Compound	Space group	System	Theory	Remark	Result	expt.
Ba2ZnSb2	Ibam	-	phonons at Γ and the response to a field (r²SCAN)	-	static dielectric constant used in AMSET 19.1; effective polar optical phonon energy ħω_po 17 meV	-
Cd4ZnTe5	R3m	start: r²SCAN	G0W0@r²SCAN	-	minimum direct G0W0 band gap (r2SCAN starting point) 1.71 eV; difference between the direct and fundamental band gaps (G0W0 from r2SCAN) 0.00 eV	Cd0.8Zn0.2Te (alloy, F-43m): optical gap 1.57 eV (300 K, transmission cut-on energy, optical transmission)
ScZrTi2As2	I4mm	-	r²SCAN, from the optical spectrum	-	ω_p,intra 2.23 eV	-
Li2O9Ti4(10-14) slab	P-3c1, #165	-	r²SCAN	may be polar	surface energy per unit area 1.18 J m⁻²	-
GaGeMg4Pt2	P4/mmm, #123	-	r²SCAN	-	photon-energy span of the hyperbolic band 0.00 eV; chroma C* 3; CIELAB lightness 91; a* value -2; CIELAB b* 2; minimum ħω_p over polarizations 5.52 eV	-
ZnAlSbTe	R3m	-	r²SCAN+rVV10	-	calculated minimum direct band gap 1.63 eV	-
perovskite lanthanum tungsten nitride	-	-	HSE	-	calculated minimum direct band gap 2.27 eV	smallest direct gap 2.2 eV (powder)
LuTa7O19	P-6c2	-	r²SCANh	-	ε_∞ 4.76; lowest optical phonon frequency ω_opt(Γ) 42 cm-1; frequency of the highest optical mode at the Γ point (LO–TO splitting included) 1008 cm-1	-
Cu2MgSiTe3Se	Cm	-	HSE	-	calculated band gap 1.59 eV	-
AlHf4P(211) slab	P4/mcc, #124	-	r²SCAN	-	surface energy per unit area 2.01 J m⁻²	-
B2Ru3Y	P6/mmm, #191	-	GGA-PBEsol	-	calculated band gap 0.00 eV	band gap 0 eV (a metal, no gap)
calcium metasilicate	Pbca, #61	-	r²SCAN	-	volume 12.6 Å3/atom	CaSiO3 (P-1): volume 12.56 Å³/atom (diffraction)
IrLaO5	P-1, #2	-	r²SCAN	-	volume 14.7 Å3/atom	-
Na2Ni3O5	P-1, #2	-	r²SCAN+U	without scattering by spins	lattice thermal conductivity along the a axis at 300 K from the Boltzmann transport equation with r2SCAN+U 11.15 W/(m·K); lattice contribution to the thermal conductivity along b at 300 K (Peierls–Boltzmann equation, r2SCAN with a Hubbard U correction) 8.75 W/(m·K); lattice thermal conductivity along the c axis at 300 K (BTE, r2SCAN+U) 7.43 W/(m·K); maximum directional κ_L at 300 K from the r2SCAN+U phonon Boltzmann transport equation 11.77 W/(m·K); orientation-averaged κ_ph at 300 K with all elements monoisotopic (Boltzmann transport, r2SCAN with a Hubbard U correction) 9.51 W/(m·K)	-
AsGaSe	Pnma, #62	-	rev-vdW-DF2	-	formation energy from the elements -0.36 eV per atom	-
Ba2CuO4Sc	P4/mmm, #123	-	r²SCAN+U+rVV10	-	bulk modulus B 100 GPa	-